DFT results

* AlPdMg$_4$, (100)-oriented slab, ≈10 Å thick, Mg → In substitution at the outermost Mg sites: HSE06 theoretical band gap 0.00 eV
* MgBi2O4 (C2/m), (010) surface, 5.0 Å film: PBEsol theoretical band gap 1.52 eV
* zirconia (010) (C2/m, no. 12), d$_{slab}$ = 11.8 Å: r2SCAN+D3(BJ)-ATM theoretical band gap 4.30 eV [experimental value: bulk ZrO2 (phase not stated): band gap 5.6 eV (nominal reported gap)]
* ZnCdMgSe$_3$ (010) (Imm2, no. 44), d$_{slab}$ = 8.3 Å: HISS theoretical band gap 3.16 eV
* TbRu2P2 (I4/mmm), (100) surface, 4.0 Å film: HISS (remark: doubtful) theoretical band gap 0.00 eV
* zinc-blende ZnS: HSE06 theoretical band gap 3.29 eV [experimental value: band gap 3.54 eV (β, 300 K)]
* Ga$_2$Cu$_4$Au$_5$ (100) (C2/m, no. 12), d$_{slab}$ = 12.8 Å: r²SCAN theoretical band gap 0.00 eV
* Heusler Ru$_2$TiSi (110), d$_{slab}$ = 18.9 Å: HISS theoretical band gap 0.00 eV [experimental value: bulk Ru2TiSi (Fm-3m): band gap 0.24 eV (polycrystal)]